Calculated properties

| Compound | Symmetry | Theory | Cell volume per atom [A^3/atom] | measured |
|---|---|---|---|---|
| Na4HgAs2 | R-3m | r²SCAN+rVV10 | 27.6 | - |
| CdSb | Pbca | r²SCAN+rVV10 | 28.8 | volume = 28.46 Å³/atom (diffraction) |
| cubic RbBH4 | F-43m | r²SCAN+rVV10 | 13.5 | - |
| AgSb2Se3Br | C2/m | r²SCAN+rVV10 | 28.1 | - |
| Na2ZnSe2 | Cmc21 | r²SCAN+rVV10 | 22.6 | - |
| CoFeO4 | Cmmm | DFT (r2SCAN) | 8.7 | - |
| ScSbTe | P4/nmm | DFT (r2SCAN) | 25.6 | - |
| SbTeI | P3m1 | rev-vdW-DF2 | 36.2 | SbTeI (C2/m): volume = 34.63 Å³/atom (diffraction) |
| ScRhGe | P-62m | DFT (r2SCAN) | 16.4 | - |
| Hf2Zr3Ir3N | Cmcm | DFT (r2SCAN) | 16.9 | - |
| NaVMoO6 | Cm | DFT (r2SCAN) | 12.9 | - |
| PbPd(CO3)2 | P-1 | B3LYP | 15.4 | - |
| vacancy-ordered double perovskite Cs2SnI6 | - | DFT (r2SCAN) | 46.1 | volume = 43.67 Å³/atom (293 K, diffraction) |
| Sr2CaCd3Sb4 | I-42d | DFT (r2SCAN) | 29.4 | - |
| Cs2TeO3 | P-3 | DFT (r2SCAN) | 26.6 | - |
| ordered TiZnGa0.5Al1.5 | Cmmm | DFT (r2SCAN) | 15.0 | - |